Calculated properties

* As₂B₄GaN₃ (Cm): PET-OMAD-S+D3(BJ) (machine-learned potential) (remark: without LO-TO splitting) highest optical phonon frequency at Γ 1306 cm-1
* ordered Hf₀.₂₅Zr₀.₅Ti₀.₂₅N (Imm2), -0.75% equibiaxial strain in (001): DFT-PBE atomic volume 11 Å^3/atom
* CdCl₆Cs₂Pb (P4/mmm), +0.5% equibiaxial strain in (001): PET-MAD-S 1.6+D3(BJ) (machine-learned potential) strain-induced change in total energy 0.320 meV per atom, mean in-plane stress σ∥ (positive = tensile) 0.311 GPa
* Al₂Cu (Fm-3m), with the lattice vectors of AuAl₂: PET-OMAD-S (machine-learned potential) Voigt–Reuss–Hill shear modulus 36.24 GPa, Hill-averaged Young's modulus 86.24 GPa, C11 83.62 GPa, C12 27.68 GPa, C44 43.11 GPa, Poisson's ratio from the Hill-averaged bulk and shear moduli 0.190 [lab value: unstrained Al2Cu (I4/mcm): shear modulus 41.4 GPa (4.2 K, ultrasonic pulse-echo), Poisson's ratio 0.34; unstrained Al2Cu (body-centred tetragonal, I4/mcm): Young's modulus 105 GPa]